Calculated properties

tin monocarbide (SnC) (R3m, rhombohedral), under biaxial strain of +0.75% in the (0001) plane | GGA-PBE | a-axis length 3.622 angstrom | cell length c 43.95 angstrom | ρ 6.522 g/cc | mean NN distance 2.207 angstrom | minimum distance from C to its nearest neighbors 2.205 angstrom | longest C–neighbour distance in the first coordination sphere 2.213 angstrom
silicon(IV) oxide (SiO$_2$) (Fd-3m, cubic) | LDA | CBM effective mass 0.61 mₑ [measured: SiO2 (amorphous): electron mass 0.5 m_e (film, tunnelling effective mass, thermally grown thin oxide, Fowler-Nordheim tunnelling)]
W$_3$MoGeSi$_7$ (Pmm2, orthorhombic), shear strain of +0.75% between the [001] and [010] directions | PET-MAD-S 1.6 (machine-learned potential) | strain energy E$_s$ 0.395 meV atom⁻¹ | σ$_{shear}$ 1.271 GPa
Ga3AlPAs3 (Amm2) | GGA-PBE | CBM effective mass 0.05 mₑ
ZrGeTe (P4/nmm, tetragonal) | PBE+D3(BJ) | minimum optical phonon frequency ω$_{min}$ at the Γ point (imaginary modes negative) 96.35 cm⁻¹
CSiO$_4$ (P2$_1$, monoclinic) | LDA | CBM effective mass 0.59 mₑ
lithium tantalum niobium oxide (Li$_2$TaNbO$_6$) (C2, monoclinic), +2% (100) biaxial strain, out-of-plane dimension fixed | r²SCAN (remark: doubtful) | CBM effective mass 3.61 mₑ
CsPbBrCl$_2$ perovskite (P4/mmm, tetragonal), +1.5% axial strain in the [001] direction | r²SCAN | calculated band gap 1.99 eV [measured: unstrained CsPbBrCl2 (alloy, Pnma): band gap 2.88 eV]
KNb$_4$O$_5$F (P4/mmm, tetragonal) | r²SCAN | a-axis length 4.161 angstrom | cell length c 8.374 angstrom | ρ 5.838 g/cc | mean NN distance 2.171 angstrom | minimum distance from F to its nearest neighbors 2.195 angstrom | longest F–neighbour distance in the first coordination sphere 2.195 angstrom [measured: a = 4.155, c = 8.377 Å (diffraction)]
hafnium titanium telluride (HfTiTe$_4$) (Cmmm, orthorhombic) | GGA-PBEsol | electronic DOS in a window of about ±0.2 eV centered on the Fermi energy 0.343 states/eV per atom
strontium iron tantalum oxide (Sr$_2$FeTaO$_6$) (P4/mmm, tetragonal), uniaxial ε_[100] = +1.6%, ε$_⊥$ = 0 | r²SCAN | magnetic moment per atom 0.47 μB per atom
tin lead bismuth telluride (SnPbBi$_4$Te$_8$), ultrathin sheet | GGA-PBEsol (remark: doubtful) | E$_{vac}$ − E$_{CBM}$ 5.09 eV
TlCsI3 (#221) | SevenNet-l3i5 (machine-learned potential) | compression modulus 13 GPa
boron nitride (BN) (F-43m, cubic), under biaxial strain of -2% in the (001) plane | GGA-PBE | low-frequency dielectric constant 6.8 [measured: unstrained BN (F-43m): static permittivity 7.1 (300 K, infrared reflectivity)]
Pt2Ge (P63/mmc) | GGA-PBE | ρ 16.03 g/cc | mean NN distance 2.595 angstrom | a-axis length 4.238 angstrom | cell length c 6.165 angstrom | mean first-shell distance ⟨R⟩ for the Pt site 2.869 angstrom
indium lead sulfide (InPbS) (R-3m, rhombohedral), at 1 gigapascals | rev-vdW-DF2 | electronic DOS in a window of about ±0.2 eV centered on the Fermi energy 0.560 states/eV per atom
Al3PAsSb (P3m1) | revPBE | atomic volume 25.0 Å³/atom
Co$_2$SSb$_2$O (Pm, monoclinic) | GGA-PBE (remark: doubtful) | electronic DOS in a window of about ±0.2 eV centered on the Fermi energy 0.229 states/eV per atom
Cd$_3$Se$_2$Te (P-3m1, trigonal) | r²SCAN | atomic volume 24.7 Å³/atom
hexagonal gallium monophosphide, under biaxial strain of -0.75% in the (0001) plane | GFN1-xTB (tight binding) | strain energy E$_s$ 1.297 meV atom⁻¹ | mean in-plane stress (negative in compression) -1.239 GPa
Ti$_4$S$_7$Se (R3m, rhombohedral) | GGA-PBEsol | E$_{form}$ -1.31 eV/atom
hafnium zirconium oxide (Hf$_2$Zr$_3$O$_{10}$) (I4/mmm, tetragonal), under biaxial strain of -1.5% in the (001) plane | GGA-PBE | reciprocal of the direction-averaged inverse hole effective mass 0.743 mₑ | strain energy E$_s$ 9.995 meV atom⁻¹ | mean in-plane stress (negative in compression) -9.471 GPa
nickel tungsten oxide (NiWO$_4$) (P2/c, monoclinic), ferromagnetic | r²SCAN | E$_{form}$ -2.00 eV/atom [measured: NiWO4 (P2/c): formation enthalpy -270.9 kcal/mol (298 K)]
lead titanium oxide (PbTiO$_3$) (Amm2, orthorhombic), in the BaTiO$_3$ lattice | GLLB-SC | CBM effective mass 1.09 mₑ
aluminum bismuth telluride (Al$_2$Bi$_2$Te$_3$) (R-3m, rhombohedral) | LDA | E$_{form}$ -0.27 eV/atom
tantalum germanide (Ta$_5$Ge$_3$) (I4/mcm, tetragonal), under biaxial strain of -1% in the (001) plane | PET-OMAD-S (machine-learned potential) | strain energy E$_s$ 3.552 meV atom⁻¹ | mean in-plane stress (negative in compression) -3.550 GPa
lead cadmium sulfide (Pb$_3$CdS$_4$) (R-3m, rhombohedral), under biaxial strain of +2% in the (0001) plane | LDA | atomic volume 23.6 Å³/atom
cadmium monoxide (CdO) (Fm-3m, cubic) | GGA-PBEsol | polycrystalline shear modulus in the Voigt-Reuss-Hill approximation 48.47 GPa | E$_{Hill}$ 131.1 GPa | single-crystal elastic constant C11 216.1 GPa | single-crystal elastic constant C12 113.6 GPa | single-crystal elastic constant C44 46.70 GPa | Poisson's ratio (Hill) 0.352
scandium indium nitride (Sc$_3$InN$_4$) (C2/m, monoclinic) | revPBE | CBM effective mass 0.48 mₑ
Hf$_2$GeSiO$_8$ (I-4, tetragonal), under biaxial strain of -1.2% in the (110) plane | MACE-MPA-0 (machine-learned potential) | strain energy E$_s$ 3.467 meV atom⁻¹ | mean in-plane stress (negative in compression) -4.559 GPa
SnGeSi$_2$O$_8$ (Cmm2, orthorhombic) | PBEsol+D3 | CBM effective mass 0.31 mₑ
sodium tantalum niobium oxide (Na$_2$TaNbO$_6$) (Amm2, orthorhombic) | SevenNet-0 (machine-learned potential) | minimum optical phonon frequency ω$_{min}$ at the Γ point (imaginary modes negative) 28.74 cm⁻¹